Simulation summary

We ran DFT (r2SCAN) on a (110)-oriented film of ordered CoGa0.5Al0.5 (~8 Å thick) and found that its density of states within about 0.2 eV of the Fermi level is 0.634 states/eV per atom.

We ran WC on the (11-20) surface of Co2N in P-31m (6.9 Å film) (remark: doubtful: it includes the strain energy of another functional's geometry) and found that its surface energy is 2.91 J/m².

When a neutral Pt-on-Rh antisite in Y5Rh2Pt in Fmmm, orthorhombic (32-site supercell) is calculated with rev-vdW-DF2, the density of states within about 0.4 eV of the Fermi level is 0.856 states/eV per atom.

When the SrSnS2 (010) surface in P21/m, monoclinic (film thickness 10.4 Å) is calculated with vdW-DF-cx (remark: doubtful: it includes the strain energy of another functional's geometry), the surface energy is 0.78 J/m².

We ran MACE-MPA-0 (machine-learned potential) on the ordered Ge0.75Si0.25C (010) surface in Cm, monoclinic (film thickness 6.5 Å) and found that its surface energy is 0.50 J/m².

When Ag2Cd2Ga2TeSe5 in P1, triclinic is calculated with DFT (r2SCAN), the volume is 27.2 Å³ per atom.

When CuAu2Te4 in C2/m is calculated with DFT-PBEsol, the lattice constant a is 12.85 Å, the lattice constant b is 4.245 Å, the lattice constant c is 7.374 Å, the density is 9.754 g/cm³, the mean distance to the nearest neighbour is 2.723 Å and the β of the conventional cell is 125.0 °.

We ran hybrid DFT (HSE06) on TaWSe3Te in P3m1 and found that its density of states within about 0.4 eV of the Fermi level is 0.326 states/eV per atom.

We ran r²SCAN+D3(BJ)-ATM on the Ti4GaC2S (11-20) surface in P-6m2, hexagonal (film thickness 6.2 Å) and found that its calculated band gap is 0.00 eV.

When a Pd-on-Sc substitution in thortveitite (scandium pyrosilicate) in C2/m, monoclinic (dopant: Pd, 10%) is calculated with hybrid DFT (HSE06), the calculated widest gap near the Fermi level is 2.740 eV, the calculated gap between filled and empty levels is 2.740 eV, the net spin moment of the cell is 1 μB and the largest spin moment on one atom is 0.654 μB.

We ran DFT (r2SCAN) on Pb4GeTe5 in I4 and found that its electron effective mass is 0.29 electron masses.

When an ultrathin sheet of VCl3 (vanadium trichloride) in P-31m, trigonal (1 layer thick) is calculated with HSE06+D3, the calculated band gap is 2.60 eV. As measured, VCl3 (R-3) has a band gap of 2.08 eV (film, 1 layer, 4.3 K, scanning tunnelling spectroscopy).

We ran DFT-PBEsol on the (100) face of Cu2O (dicopper oxide) in Cmcm, orthorhombic (film thickness 11.0 Å) and found that its surface energy is 0.31 J/m².

When MnV2ZrO6 in R3, rhombohedral is calculated with TM, the largest spin moment on one atom is 4.355 μB.

We ran DFT (r2SCAN) on a (001)-oriented film of Sc2NiAl4Si2 (ca. 9 Å thick, in the ordered crystal's own setting) and found that its density of states within about 0.2 eV of the Fermi level is 0.621 states/eV per atom.

When the Sc6FeZn5 (001) surface in Immm, orthorhombic (film thickness 20.6 Å) is calculated with DFT (r2SCAN), the work function is 3.82 eV.